Computed values

| crystal | symmetry | method | remark | result | lab value |
|---|---|---|---|---|---|
| In2SiGeO7 | Imma | DFT (PBE) | - | mass density 6.417 g cm⁻³; mean distance to the closest neighbouring atom 1.912 Å; a-axis lattice constant 6.750 Å; unit-cell parameter b 6.967 Å; c lattice constant 9.738 Å; average distance from Ge to its 6 nearest neighbors 1.920 Å | - |
| NaLi3B4O8 | P1, no. 1 | DFT (PBEsol) | - | mass density 2.139 g cm⁻³; mean distance to the closest neighbouring atom 1.518 Å; a-axis lattice constant 4.401 Å; unit-cell parameter b 5.723 Å; c lattice constant 6.903 Å; average distance from Li to its 4 nearest neighbors 2.011 Å | - |
| paradamite (HZn2AsO5) | - | DFT (PBEsol) | - | mass density 4.591 g cm⁻³; mean distance to the closest neighbouring atom 1.603 Å; a-axis lattice constant 5.580 Å; unit-cell parameter b 5.799 Å; c lattice constant 6.782 Å; average distance from As to its 4 nearest neighbors 1.705 Å | density = 4.55 g/cm³ (paradamite, measured specific gravity), a = 5.657 Å (single crystal, single-crystal X-ray diffraction, on the paper's own axes) |
| IrNi2CuPtAl5 | Cm | DFT (PBEsol) | - | mass density 8.381 g cm⁻³; mean distance to the closest neighbouring atom 2.458 Å; a-axis lattice constant 11.86 Å; unit-cell parameter b 4.020 Å; c lattice constant 6.903 Å; angle between the a and c axes of the conventional cell 122.2 degrees | - |
| Al4TeSSe2 | P3m1, no. 156 | PBE+D3(BJ) | - | mass density 3.517 g cm⁻³; mean distance to the closest neighbouring atom 2.473 Å; a-axis lattice constant 3.771 Å; c lattice constant 16.31 Å; average distance from Te to its 3 nearest neighbors 2.604 Å; average distance from S to its 3 nearest neighbors 2.380 Å | - |
| MnBiFeRuO6 | R3, no. 146 | DFT (PBEsol) | not the ground state | mass density 7.595 g cm⁻³; mean distance to the closest neighbouring atom 1.969 Å; a-axis lattice constant 5.302 Å; c lattice constant 13.92 Å; average distance from Fe to its 3 nearest neighbors 1.941 Å; average distance from Ru to its 3 nearest neighbors 2.016 Å | - |
| MgGe2O5 | P-1, no. 2 | r2SCAN meta-GGA | - | mass density 5.116 g cm⁻³; mean distance to the closest neighbouring atom 1.817 Å; a-axis lattice constant 5.078 Å; unit-cell parameter b 5.496 Å; c lattice constant 6.729 Å; average distance from Mg to its 8 nearest neighbors 2.331 Å | - |
| NaCu4S2O2 | P3m1, no. 156 | DFT (PBE) | - | mass density 4.765 g cm⁻³; mean distance to the closest neighbouring atom 2.099 Å; a-axis lattice constant 3.643 Å; c lattice constant 11.32 Å; average distance from S to its 4 nearest neighbors 2.157 Å; average distance from O to its 4 nearest neighbors 2.127 Å | - |
| SbAsTa2O8 | Pnn2, no. 34 | DFT (PBE) | - | mass density 6.824 g cm⁻³; mean distance to the closest neighbouring atom 1.916 Å; a-axis lattice constant 5.577 Å; unit-cell parameter b 11.90 Å; c lattice constant 5.036 Å; average distance from As to its 2 nearest neighbors 1.829 Å | - |
| In2AlGaP3As | Pm, no. 6 | DFT (PBE) | - | mass density 4.225 g cm⁻³; mean distance to the closest neighbouring atom 2.461 Å; a-axis lattice constant 7.076 Å; unit-cell parameter b 4.088 Å; c lattice constant 13.63 Å; angle between the a and c axes of the conventional cell 100.0 degrees | - |
| ruthenium nickel tin silicide (RuNiSnSi) | Pmn21, no. 31 | DFT (PBE) | - | mass density 7.977 g cm⁻³; mean distance to the closest neighbouring atom 2.415 Å; a-axis lattice constant 3.690 Å; unit-cell parameter b 6.265 Å; c lattice constant 5.521 Å; average distance from Sn to its 8 nearest neighbors 2.919 Å | - |
| zinc cadmium telluride (ZnCdTe2) | P-4m2, no. 115 | DFT (PBEsol) | - | mass density 5.854 g cm⁻³; mean distance to the closest neighbouring atom 2.678 Å; average distance from Cd to its 4 nearest neighbors 2.785 Å; average distance from Zn to its 4 nearest neighbors 2.642 Å | - |
| cadmium gold phosphide (CdAuP3) | C2/m, no. 12 | DFT (PBEsol) | - | mass density 6.747 g cm⁻³; mean distance to the closest neighbouring atom 2.327 Å; a-axis lattice constant 6.270 Å; unit-cell parameter b 14.76 Å; c lattice constant 4.848 Å; angle between the a and c axes of the conventional cell 118.0 degrees | - |
| hafnium zinc mercury oxide (Hf2ZnHgO6) | R3, no. 146 | DFT (PBEsol) | - | mass density 9.634 g cm⁻³; mean distance to the closest neighbouring atom 2.049 Å; a-axis lattice constant 5.416 Å; c lattice constant 14.64 Å; average distance from Zn to its 3 nearest neighbors 2.047 Å; average distance from Hg to its 3 nearest neighbors 2.203 Å | - |
| Zr2GeSiO8 | P2/m | r2SCAN meta-GGA | - | mass density 5.301 g cm⁻³; mean distance to the closest neighbouring atom 1.891 Å; a-axis lattice constant 4.615 Å; unit-cell parameter b 3.020 Å; c lattice constant 9.243 Å; angle between the a and c axes of the conventional cell 91.62 degrees | - |
| LiAgTaNbTe6 | Cm | DFT (PBEsol) | - | mass density 7.778 g cm⁻³; mean distance to the closest neighbouring atom 2.778 Å; a-axis lattice constant 15.29 Å; unit-cell parameter b 3.646 Å; c lattice constant 8.843 Å; angle between the a and c axes of the conventional cell 90.80 degrees | - |
| sodium lithium niobium oxide (Na3LiNb4O12) | C2, no. 5 | r2SCAN meta-GGA | - | mass density 3.938 g cm⁻³; mean distance to the closest neighbouring atom 1.973 Å; a-axis lattice constant 5.555 Å; unit-cell parameter b 9.019 Å; c lattice constant 10.77 Å; angle between the a and c axes of the conventional cell 90.91 degrees | - |
| lead hafnium ruthenium oxide (Pb2HfRuO6) | P4/mmm, no. 123 | DFT (PBE) | - | mass density 9.750 g cm⁻³; mean distance to the closest neighbouring atom 2.182 Å; a-axis lattice constant 5.748 Å; c lattice constant 4.072 Å; average distance from Pb to its 12 nearest neighbors 2.876 Å | - |
| HfGeO4 | Ima2, no. 46 | DFT (PBE) | - | mass density 3.212 g cm⁻³; mean distance to the closest neighbouring atom 1.812 Å; a-axis lattice constant 5.884 Å; unit-cell parameter b 10.50 Å; c lattice constant 10.54 Å; average distance from Ge to its 4 nearest neighbors 1.763 Å | - |
| CdSnSiGeO7 | P1 | DFT (PBE) | - | mass density 5.180 g cm⁻³; mean distance to the closest neighbouring atom 1.775 Å; a-axis lattice constant 4.812 Å; unit-cell parameter b 5.547 Å; c lattice constant 5.604 Å; average distance from Ge to its 4 nearest neighbors 1.771 Å | - |
| AgPtNi2Cd3Sn3 | Pm, no. 6 | DFT (PBE) | - | mass density 9.266 g cm⁻³; mean distance to the closest neighbouring atom 2.691 Å; a-axis lattice constant 5.483 Å; unit-cell parameter b 4.506 Å; c lattice constant 8.078 Å; angle between the a and c axes of the conventional cell 90.27 degrees | - |
| TaVO5 | P2/m | DFT (PBEsol) | - | mass density 5.990 g cm⁻³; mean distance to the closest neighbouring atom 1.819 Å; a-axis lattice constant 6.518 Å; unit-cell parameter b 3.609 Å; c lattice constant 7.469 Å; angle between the a and c axes of the conventional cell 100.2 degrees | - |
| hafnium zirconium platinum selenide (HfZrPt2Se8) | C2/m, no. 12 | PBE+D3(BJ) | - | mass density 8.018 g cm⁻³; mean distance to the closest neighbouring atom 2.578 Å; a-axis lattice constant 11.78 Å; unit-cell parameter b 7.496 Å; c lattice constant 8.254 Å; angle between the a and c axes of the conventional cell 132.8 degrees | - |
| ZnSiN2 | P21/c | DFT (PBE) | - | mass density 4.530 g cm⁻³; mean distance to the closest neighbouring atom 1.814 Å; a-axis lattice constant 5.369 Å; unit-cell parameter b 6.264 Å; c lattice constant 5.301 Å; angle between the a and c axes of the conventional cell 92.48 degrees | - |